DFT results

Calculations on Ba2CaN2 in I4/mmm with DFT (PBEsol) yield an atomic volume of 25.0 Å³/atom.

Measurements on unstrained NbH2 (Fm-3m) find a volume of 7.92 Å³/atom (diffraction). With PET-OMat-S (machine-learned potential), we obtain for δ-NbH2 (-1.2% uniaxial strain along [001]) an atomic volume of 8.0 Å³/atom.